Relaxed structures from a DFT study of interstitial P in Sb2S3 (Pnma)

They can include metastable forms and reference structures, such as a clean host or a free molecule. Learned potentials proposed many of the starting structures, and made any amorphous part.

A periodic cell (PS36Sb24, atomic moments summing to 0.6 μB), relaxed in r2SCAN+rVV10:
61
Lattice="0 0 -11.2231 0 -11.4668 0 -11.522 0 0" pbc="T T T"
Sb -9.583 -6.964 -10.561
Sb -5.756 -6.976 -10.573
Sb -1.9 -6.659 -10.504
S -9.605 -1.428 -10.184
S -5.783 -1.433 -10.194
P -1.935 -9.171 -10.103
S -1.935 -1.431 -10.144
S -9.685 -9.253 -9.645
S -5.703 -9.249 -9.62
S -7.692 -6.279 -8.875
Sb -11.515 -2.563 -8.925
Sb -3.871 -2.576 -8.937
Sb -7.689 -2.545 -8.928
S -3.785 -6.307 -8.795
S -0.04 -6.296 -8.79
S -1.925 -9.757 -8.192
S -11.442 -0.589 -7.354
S -3.92 -0.603 -7.367
S -7.676 -0.54 -7.396
Sb -11.458 -8.247 -7.069
Sb -7.677 -8.205 -7.125
Sb -3.869 -8.235 -7.051
S -9.561 -3.462 -6.581
S -5.777 -3.47 -6.578
S -1.91 -3.447 -6.627
S -1.892 -7.103 -5.914
S -9.475 -6.964 -5.923
S -5.856 -6.973 -5.944
Sb -9.561 -1.175 -5.621
Sb -5.781 -1.186 -5.634
Sb -1.911 -1.197 -5.634
S -7.72 -9.94 -4.772
Sb -7.661 -4.557 -4.841
Sb -11.487 -4.545 -4.829
Sb -3.823 -4.548 -4.823
S -3.899 -9.938 -4.697
S -0.007 -9.948 -4.67
S -3.815 -2.272 -3.873
S -0.007 -2.267 -3.88
S -7.682 -2.291 -3.823
Sb -9.612 -8.867 -3.398
Sb -5.809 -8.884 -3.39
Sb -1.943 -8.889 -3.298
S -9.616 -5.178 -3.07
S -5.714 -5.193 -3.074
S -1.898 -5.182 -3.08
S -9.513 -10.969 -2.002
S -5.888 -10.978 -2.004
S -1.945 -11.033 -1.984
Sb -1.891 -3.153 -1.575
Sb -9.556 -3.138 -1.588
Sb -5.749 -3.147 -1.595
S -0.001 -8.104 -1.255
S -3.889 -8.102 -1.234
S -7.687 -8.029 -1.084
Sb -11.489 -10.379 -0.263
S -7.651 -4.267 -0.337
S -11.475 -4.232 -0.313
S -3.82 -4.238 -0.321
Sb -3.909 -10.385 -0.235
Sb -7.703 -10.331 -0.155
